- ZrIrIn5 (P4/mmm): PBEsol lowest zone-center optical phonon frequency (negative if imaginary) 76.02 cm⁻¹, ab-plane electron-phonon resistivity at room temperature 23.05 μΩ-cm, c-axis electron-phonon resistivity at room temperature 46.52 μΩ-cm, electron-phonon coupling strength λ 0.611, electronic mean free path at room temperature 5.731 nm
- IrPdGeSi (Pmn21): HISS+SOC theoretical Eg 0.00 eV
- Co1 Cu2 Ir1 S4 (Pm, No. 6): r²SCAN+rVV10 cell volume per atom 17.0 A^3/atom
- defect chalcopyrite zinc gallium selenide (I-4, No. 82): HSE06 theoretical Eg 2.53 eV [measured: band gap 2.2 eV (defect chalcopyrite, 298 K, approximate)]
- Cs2 F5 K2 Rb1 (C2/m, No. 12): HSE06 theoretical Eg 7.45 eV
- Bi1 Cd1 F6 Rb1 (P312, No. 149), same cell size and shape as RbHgBiF6: r2SCAN (remark: without LO-TO splitting) highest optical phonon frequency at Γ 417 cm⁻¹
- Au1 Cu2 (Cmcm, No. 63): r²SCAN+SOC E_f -0.04 eV per atom
- Al2 In1 La1 Pt2 (P-3m1, No. 164): PBEsol density of states N(E) averaged over approximately EF ± 0.2 eV 0.509 states/eV per atom, VRH shear modulus G 40.26 GPa, E_Hill 107.6 GPa, C11 199.1 GPa, C12 106.5 GPa, C13 76.27 GPa
- Ag1 Ga1 O8 Se2 (C2/m, No. 12), -3% biaxial (001) strain at constant perpendicular cell length: r2SCAN lowest zone-center optical phonon frequency (negative if imaginary) 47.74 cm⁻¹, ⟨ε∞⟩ 3.367, static refractive index n(0) averaged over directions 1.835
- AgSeO3 (P21/m), +4.5% biaxial strain in the (001) plane: r2SCAN (remark: without LO-TO splitting) highest optical phonon frequency at Γ 848 cm⁻¹
- spinel MgV2O4 (Fd-3m, No. 227), ε_biax = +1% in the (001) plane: r2SCAN (remark: not the ground state) cell volume per atom 10.5 A^3/atom [measured: unstrained MgV2O4 (Fd-3m): volume 10.66 Å³/atom (diffraction)]
- CdZn4S2Te3 (R3m), +1.6% biaxial strain in the (10-10) plane: SCAN0 theoretical Eg (direct) 2.010 eV
- As3 Ga3 In1 Sb1 (Pm, No. 6): SG4 highest phonon frequency at q = 0 for the cell used in the calculation 256.6 cm⁻¹, excess enthalpy over a mechanical mixture of Pm InGa3Sb4 and Pm InGa3As4 3.938 meV per atom
- F6 H1 Hf1 Tl1 (P1, No. 1): HSE06 cell volume per atom 19.8 A^3/atom
- Ag1 Au2 Cu1 Sc2 (I4/mmm, No. 139): PBEsol lowest zone-center optical phonon frequency (negative if imaginary) 43.04 cm⁻¹
- C3 Cd2 N6 Zn1 (C2/m, No. 12), +2% biaxial (010) strain at constant perpendicular cell length: r2SCAN (remark: without LO-TO splitting) highest optical phonon frequency at Γ 2013 cm⁻¹
- Ag1 Au1 Cu1 In1 (I-4m2, No. 119), same cell size and shape as PdAuAgIn: HISS density of states N(E) averaged over approximately EF ± 0.2 eV 0.223 states/eV per atom, avg. Fermi velocity vF 16.06 10⁵ m/s
- SrSnO3 (strontium stannate) (Imma, No. 74), +2.25% shear deformation between [001] and [100]: PBEsol static dielectric constant κ 19.1 [measured: unstrained SrSnO3 (perovskite, Pnma): static permittivity 18 (ceramic, 293 K, at 1 MHz)]
- Lu1 O8 Ta2 Y1 (C2, No. 5): PBEsol cell volume per atom 11.9 A^3/atom
- Si (silicon) (Ia-3, No. 206), ε_biax = +0.5% in the (111) plane: WC theoretical Eg 0.00 eV [measured: unstrained Si (Ia-3): band gap 0.03 eV (far-infrared transmission)]
- Co1 Ni2 Pt5 (I4/mmm, No. 139): HSEsol cell volume per atom 13.8 A^3/atom
- cubic Laves phase ZrCo2, -0.8% uniaxial strain parallel to [001]: HISS theoretical Eg 0.00 eV
- ScTiNi4Al2 (P4/mmm): r2SCAN unit-cell edge length a 4.182 angstrom, lattice parameter c 5.959 angstrom, crystal density 6.079 g/cm3, mean nearest-neighbour distance 2.541 angstrom
- La4 O4 Pb3 Sn1 (I4mm, No. 107): BEEF-vdW (remark: doubtful) density of states N(E) averaged over approximately EF ± 0.4 eV 0.317 states/eV per atom